With DFT (r2SCAN), we obtain for RbH2PO4 (P21) a net spin moment of 0.00 μB per atom.
Calculations on lithium ferrite (LiFe5O8) (F-43m) (compare: structure) with RPBE against the same structure yield a RPBE energy above the lower-energy polymorph in the attempt's report of 95 meV per atom.
Calculations on Ta3Ir (Pm-3n) with DFT (r2SCAN) yield a B_0 of 260 GPa.
Calculations on Th2ZrPt3Sn3 (Cm) with DFT (r2SCAN) yield a calculated energy band gap of 0.90 eV.
Calculations on FrRaBiThO6 (P42/mmc) with DFT (r2SCAN) yield a ΔH_f of -2.44 eV atom⁻¹.
Calculations on Ca3AlN3 (C2/m) with DFT (r2SCAN) yield a B_0 of 102 GPa.
Calculations on ZrNbN3 (R-3) with DFT (r2SCAN) yield a calculated min. direct gap of 1.92 eV.
Calculations on Ag3NiSeF3 (P63) with DFT (r2SCAN) yield an average volume per atom of 15.9 Å³ per atom.
With DFT (r2SCAN), we obtain for Ni4PdPt (Amm2) a mass density of 12.14 g cm⁻³, a ΔE vs. competing phases of 30 meV per atom, an energy of cohesion of 4.77 eV atom⁻¹ and a DOS at E_F of 1.24 per eV per atom.
When Li2S (Fm-3m) is measured, the volume is 15.62 Å³/atom (diffraction). With DFT (r2SCAN), we obtain for Li2S (P-62m) an average volume per atom of 14.3 Å³ per atom.
With LAK, we obtain for LiCaP (P4/nmm) a calculated energy band gap of 1.69 eV.
Calculations on BaLaAuSn (F-43m) with DFT-PBE yield a net spin moment of 0.00 μB per atom.
With DFT (r2SCAN), we obtain for La2Co3Te (R-3m) an average volume per atom of 24.9 Å³ per atom.
With r2SCAN+rVV10, we obtain for In2SbPo2 (P-3m1) a ΔH_f of -0.20 eV atom⁻¹.
With r2SCAN+U, we obtain for Co4Cr16O39 (Pmm2) a rigidity modulus of 110 GPa and a modulus of elasticity in tension of 285 GPa.
Calculations on La2O2(TeO3) (P21) with DFT-PBE yield a calculated energy band gap of 3.51 eV.
With r2SCAN linear response, we obtain for Sr3Tc2O7 (I4/mmm) an energy width of the spin-wave dispersion from a linear-response (LR) calculation of 229 meV, a Weiss temperature from linear-response exchange parameters of -1007 K and a linear-response magnon speed of 90.5 km/s.
In the lab, InSb2S4Cl (C2/m) shows a volume of 24.32 Å³/atom (293 K, diffraction). With r2SCAN+rVV10, we obtain for InSb2S4Cl (C2/m) an average volume per atom of 24.3 Å³ per atom.
Calculations on KPt2ScO6 (P-31m) with hybrid DFT (HSE06) yield a calculated min. direct gap of 3.92 eV.
With r2SCAN+rVV10, we obtain for BaCu2TiS4 (P2) a gravimetric O2 uptake in the first step of 3.6 %.
Calculations on Ruddlesden-Popper SrLa2Al2O7 with r2SCANh yield a calculated energy band gap of 4.18 eV.
With hybrid DFT (HSE06), we obtain for nitrosyl bromide (NOBr) (Pnma) a calculated min. direct gap of 2.57 eV.
Calculations on TaIr3B2 (P6/mmm) with DFT-PBE yield a net spin moment of 0.00 μB per atom.
With r2SCAN+D4, we obtain for LiH2PO4·H2O (C2) a calculated energy band gap of 5.88 eV.